First-principles data

| Compound | Space group | Case | Functional | Calculated electronic band gap [eV] | measured |
|---|---|---|---|---|---|
| tetragonal B₂PAs | P-4m2 | +1.5% isotropic strain within the (100) plane | hybrid DFT (HSE06) | 1.67 | - |
| orthorhombic Pt₄AgTiCu₄ | Pmmm | -4.5% isotropic strain within the (100) plane | r2SCAN+SOC | 0.00 | - |
| orthorhombic BaYAgS₂Se | Cmcm | - | DFT (r2SCAN) | 1.84 | - |
| MgTl2S4 | R-3m | - | DFT (LDA) | 0.19 | - |
| monoclinic Sr₂HfZr₂O₈ | C2/m | - | EV93 | 4.35 | - |
| rhombohedral Sn₂Ge₂STe₃ | R3m | - | hybrid DFT (HSE06) | 0.59 | - |
| tetragonal KCo₂P₂ | I4/mmm | - | hybrid DFT (HSE06) | 0.00 | - |
| rhombohedral Sn₂HfSiO₆ | R3 | - | hybrid DFT (HSE06) | 2.85 | - |
| rhombohedral Pb₄CdSTe₄ | R3m | - | hybrid DFT (HSE06) | 0.86 | - |
| A-La₂O₃ | - | uniaxially strained by -1.5% along [1-100] | DFT-PBEsol | 3.75 | unstrained La2O3 (P-3m1): band gap = 5.4 eV (single crystal, optical absorption edge) |
| C11b Cr₂Al | I4/mmm | (110) in-plane biaxial strain of +1.6%, no out-of-plane cell relaxation | hybrid DFT (HSE06) | 0.00 | - |
| orthorhombic ordered Ga₀.₄Al₀.₆P | Imm2 | - | DD-r2SCANH | 2.41 | - |